Simulation summary

We ran PET-OMat-S (machine-learned potential) on Ni$_{2}$CoPtSi$_{2}$ (space group No. 99) (remark: without LO-TO splitting) and found that its highest zone-center phonon frequency is 480 cm⁻¹.
When InAl2NP2 (space group I-4m2) is calculated with PBEsol on HSE06 bands+SOC, the electron mobility at 300 K (mean over directions) is 1685 cm²/(V s), the electron mobility at 300 K (in the basal plane) is 1403 cm²/(V s), the electron mobility at 300 K (along c) is 2249 cm²/(V s), the electron mobility at 300 K (along the stress) is 2249 cm²/(V s), the electron mobility at 300 K (across the stress, on average) is 1403 cm²/(V s) and the hole mobility at 300 K (mean over directions) is 116.4 cm²/(V s).
When In$_{4}$NAs$_{3}$ (space group No. 38) is calculated with DFT-HSE06, the volume is 24.8 Å³ per atom.
When InScY$_{2}$N$_{4}$ (space group No. 65) (+2.4% (001) biaxial strain) is calculated with DFT-PBEsol, the calculated band gap is 0.61 eV.
When δ′-niobium nitride (space group No. 194) ((11-20)-plane biaxial strain: +1%, cell clamped out of plane) is calculated with DFT-r2SCAN, the mean distance to the nearest neighbour is 2.224 Å, the shortest distance from N to its first shell of neighbours is 2.224 Å and the longest distance from N to its first shell of neighbours is 2.231 Å.
We ran PET-OMAD-S+D3(BJ) (machine-learned potential) on Li2ZnBr3Cl (space group Cm) and found that its formation energy is -1.48 eV per atom.
We ran DFT-r2SCAN on HgCs$_{2}$Se (space group No. 225) (remark: doubtful) and found that its hole mass (harmonic mean over directions) is 1.072 m_e.
When rhombohedral potassium niobate is calculated with SCAN, the volume is 12.9 Å³ per atom. Experimentally, KNbO3 (P4mm) has a volume of 12.98 Å³/atom (diffraction).
We ran MS0 on CuAgBr2 (space group P-4m2) and found that its volume is 26.2 Å³ per atom.
We ran DD-r2SCANH on Sr3OS2 (space group P-3m1) and found that its calculated smallest direct gap is 4.677 eV.
When LiNaTeO$_{4}$ (space group No. 82) (+1.6% [110] uniaxial strain) is calculated with B3LYP (remark: without LO-TO splitting), the highest zone-center phonon frequency is 786 cm⁻¹.
When MoSi2-type PdTi$_{2}$ (space group No. 139) (+1.5% (110) biaxial strain) is calculated with DFT (LDA) (remark: without LO-TO splitting), the highest zone-center phonon frequency is 319 cm⁻¹.
We ran vdW-DF-C09 on TiSi (space group P63/mmc) and found that its volume is 14.8 Å³ per atom.
When Sc$_{2}$YLi$_{3}$S$_{3}$Te$_{3}$ (space group No. 157) (-0.8% (10-10) biaxial strain) is calculated with DFT-r2SCAN, the calculated band gap is 1.50 eV.
When Al$_{2}$Co$_{3}$Ge$_{2}$ (space group No. 71) is calculated with PET-OMat-S (machine-learned potential), the volume is 13.1 Å³ per atom.
When Pb$_{2}$Cd$_{2}$SeS$_{3}$ (space group No. 5) is calculated with HISS, the mean electron effective mass is 0.18 electron masses.
When BiInK$_{2}$I$_{4}$Br$_{2}$ (space group No. 1) is calculated with DFT-r2SCAN, the mean electron effective mass is 0.31 electron masses.
When InGeTe (space group No. 166) (in the InSnTe lattice) is calculated with DFT-HSE06, the calculated band gap is 0.00 eV.
When Zr2Mo3Ir (space group R-3m) is calculated with DFT-PBEsol, the density of states within about 0.2 eV of the Fermi level is 0.762 states/eV per atom, the shear modulus (Hill average) is 66.44 GPa, the Young's modulus (Hill average) is 181.1 GPa, the elastic constant C11 is 314.5 GPa, the elastic constant C12 is 180.8 GPa and the elastic constant C13 is 157.4 GPa.
When RuW$_{2}$Ta$_{3}$ (space group No. 123) is calculated with DFT-r2SCAN, the resistivity at 300 K is 10.5 μΩ cm.
We ran N12 on Ni$_{2}$YbSi$_{2}$ (space group No. 139) and found that its volume is 14.2 Å³ per atom.
We ran SevenNet-0+D3(BJ) (machine-learned potential) on BTe (space group No. 42) (remark: doubtful: it relaxed to a cell whose proportions differ from the given one's by over 8%) and found that its lowest optical phonon at the zone centre (negative if imaginary) is 68.60 cm⁻¹.
We ran DFT-HSE06 on HfPd5 (space group Cmmm) (on the lattice of TiPd5) and found that its calculated band gap is 0.00 eV.
We ran PBEsol+DMFT on C15 TaV2 (space group Fd-3m) (-1.6% biaxial strain in the (111) plane) and found that its largest lasting moment of a d shell in the paramagnet is 0.217 μB, its largest instantaneous moment of a d shell is 1.872 μB and its mass enhancement of the quasiparticles is 1.174.
When lutetium titanate (Lu$_{2}$Ti$_{2}$O$_{7}$) (space group No. 12) (-3% [001] uniaxial strain) is calculated with DFT-r2SCAN (remark: without LO-TO splitting), the highest zone-center phonon frequency is 869 cm⁻¹.
When CuPtSc (space group No. 107) is calculated with TM, the volume is 15.7 Å³ per atom.
When Ag$_{2}$MgSiSe$_{4}$ (space group No. 121) is calculated with PET-MAD-S 1.6 (machine-learned potential), the elastic constant C44 is 21.77 GPa, the Poisson's ratio (Hill average) is 0.354, the longitudinal speed of sound in a polycrystal is 3.908 km/s, the transverse speed of sound in a polycrystal is 1.856 km/s and the elastic Debye temperature is 212.3 K.
When AlNaPH (space group No. 186) is calculated with DFT-HSE06, the lattice constant a is 3.854 Å, the lattice constant c is 10.83 Å, the density is 1.954 g/cm³ and the mean distance to the nearest neighbour is 2.023 Å.
We ran optB88-vdW on Ti3S3Se2Te (space group Cm) and found that its volume is 22.0 Å³ per atom.
We ran PET-OMat-S (machine-learned potential) on In$_{4}$AuAgNi$_{2}$Cu$_{2}$ (space group No. 8) and found that its shear modulus (Hill average) is 27.09 GPa, its Young's modulus (Hill average) is 73.68 GPa, its highest zone-centre vibration of the computed cell is 218.8 cm⁻¹, its energy of mixing from CuNiAgIn2 and CuNiAuIn2 in the P3m1 structure is 0.549 meV/atom, its Poisson's ratio (Hill average) is 0.360 and its longitudinal speed of sound in a polycrystal is 3.652 km/s.
We ran DFT-PBEsol on Cd$_{5}$S$_{2}$Se$_{2}$Te (space group No. 160) and found that its volume is 27.8 Å³ per atom.
We ran DFT-PBEsol on Ta2NbRu3Ni3Cu3 (space group P-1) and found that its volume is 13.0 Å³ per atom.